Task: estimate the PBEsol result for Nb5Ge3 in I4/mcm.
Answer: modulus of rigidity 105 GPa and Young's modulus 268 GPa

Q: What does r2SCAN+rVV10 give for CuInTe2 (copper indium telluride) in P2_12_12_1, #19?
A: The atomic volume is 30 Å^3/atom.
Experimentally, CuInTe2 (I-42d) has a volume of 29.33 Å³/atom (diffraction).

Task: estimate the r2SCAN result for Ca6Au2Si9 in Fmm2, #42.
Answer: modulus of rigidity 45 GPa and Young's modulus 110 GPa

Task: estimate the r2SCAN result for the (011) surface of Al2O3 (alumina) in P-1, #2.
Answer: ionization potential (IP) 7.3 eV

Q: What does r2SCAN+rVV10 give for LiAl2O2N in Pmc2_1, #26?
A: The magnetic moment per atom is 0.0 μB/atom.

Q: What does r2SCAN give for Zr2Ni2Sn (112) in P4_2/mnm, #136 (without spin polarization)?
A: The surface energy per unit area is 1.8 J m-2.

Q: What does r2SCAN+rVV10 give for Th3As4 in I-43d (face: (3 1 0))?
A: The γ_(310) for the most stable termination is 1.30 J m-2.

Q: What does r2SCAN+rVV10 give for In3Se4 in R-3m, #166?
A: The magnetic moment per atom is 0.0 μB/atom.